Computed values

rev-vdW-DF2 run on tetragonal Pr2NdSi2 [P4/mbm, #127] finished: V/N = 26 A^3/atom
HSE06 run on tetragonal AgZn2AlSe4 [I-4, #82] finished: V/N = 24 A^3/atom
r2SCAN run on hexagonal ScPdSn [P-62c, #190] finished: V/N = 19 A^3/atom
r2SCAN run on Y2Ir2In [P4/mbm] finished: V/N = 21 A^3/atom
r2SCAN run on MoGeSi [P4/nmm] finished: V/N = 15 A^3/atom
r2SCAN0 run on Dy2Sn2O7 [Fd-3m] finished: V/N = 12 A^3/atom
r2SCAN+rVV10 run on tetragonal CuCd2InSe4 [I-42m, #121] finished: V/N = 26 A^3/atom
r2SCAN run on La2Al2Ge3 [C2/m] finished: V/N = 24 A^3/atom
r2SCAN run on hexagonal ordered Hf0.5Zr0.5N [P63/mmc, #194] finished: V/N = 12 A^3/atom
r2SCAN+rVV10 run on tetragonal BaCu2O2 [I41/amd, #141] finished: V/N = 16 A^3/atom; vs experimental value: volume = 16.48 Å³/atom (diffraction)
r2SCAN run on orthorhombic Ti5H [Cmmm, #65] finished: V/N = 15 A^3/atom
r2SCAN run on Ga2CS [I-42d] finished: V/N = 16 A^3/atom
r2SCAN+rVV10 run on tetragonal Li2SrSiS4 [I-42m, #121] finished: V/N = 20 A^3/atom
r2SCAN run on rhombohedral Cu3O2 [R-3m, #166] finished: V/N = 13 A^3/atom
HSE06 run on orthorhombic Li3AuS2 [Ibam, #72] finished: V/N = 17 A^3/atom; vs experimental value: volume = 17.04 Å³/atom (153 K, diffraction)
r2SCAN run on orthorhombic BaAg2 [Imma, #74] finished: V/N = 28 A^3/atom; vs experimental value: volume = 27.99 Å³/atom (293 K, diffraction)
r2SCANh run on La3In5O12 [Ia-3d] finished: V/N = 15 A^3/atom
r2SCAN run on orthorhombic LiRa3Ti5Ta3O21 [Cmc21, #36] finished: V/N = 13 A^3/atom
r2SCAN run on Cu3Au-type ScPt3 finished: V/N = 16 A^3/atom; vs experimental value: volume = 15.45 Å³/atom (diffraction)
PBEsol run on Hf2NiGa3 [R-3m] finished: V/N = 15 A^3/atom
r2SCAN+rVV10 run on tetragonal Sr4Bi2O [I4mm, #107] finished: V/N = 31 A^3/atom
r2SCAN run on tetragonal EuVO4 [I41/amd, #141] finished: V/N = 14 A^3/atom
r2SCAN run on Hf4BN3 [Pm-3m] finished: V/N = 12 A^3/atom
r2SCANh run on tetragonal AgAl3As2Te2 [P-4m2, #115] finished: V/N = 26 A^3/atom